Calculated properties

TiTe2 (I4/mmm, #139)
functional: SCAN+rVV10
magnetic moment: 0.47 μB/atom

MoAu6Al (P4/mmm)
functional: HSE06 hybrid DFT
remark: not the ground state
magnetic moment: 0.45 μB/atom

WCrSi2C4 (P3m1, #156)
functional: OFR2
magnetic moment: 0.27 μB/atom

InScTi2Ag2 (I4mm, #107)
functional: HSE06 hybrid DFT
magnetic moment: 0.53 μB/atom

Sr2Mn3As2O2 (I-4m2)
functional: r2SCAN meta-GGA
magnetic moment: 0.52 μB/atom

TaCo2Al (Fm-3m), -1.5% uniaxial strain along [110]
functional: mBEEF
magnetic moment: 0.50 μB/atom
observed: unstrained TaCo2Al (L2_1, Fm-3m): saturation moment per atom 0.375 μB

L21 FeCo2Ga
functional: rSCAN
magnetic moment: 1.29 μB/atom
observed: saturation moment per atom 1.29 μB

VMnAs (P4/nmm, #129)
functional: DFT-LDA
magnetic moment: 0.00 μB/atom

YCuMnGe2 (I-4m2, #119), +1.5% uniaxial strain along [110]
functional: DFT (PBEsol)
magnetic moment: 0.62 μB/atom

NiCo (Pm-3m)
functional: r2SCAN meta-GGA
magnetic moment: 1.34 μB/atom
observed: Co0.5Ni0.5 (alloy, fcc, Fm-3m): saturation moment per atom 1.173 μB (298 K)

MnZn2CoSe4 (P-42m), -0.75% uniaxial strain along [001]
functional: PBEsol+SOC
magnetic moment: 0.94 μB/atom

Mn2CoGe (F-43m), +4.5% shear strain between [110] and [001]
functional: DFT (PBEsol)
remark: doubtful
magnetic moment: 0.75 μB/atom
observed: unstrained Mn2CoGe (F-43m): saturation moment per atom 0.7475 μB (polycrystal, 5 K, SQUID)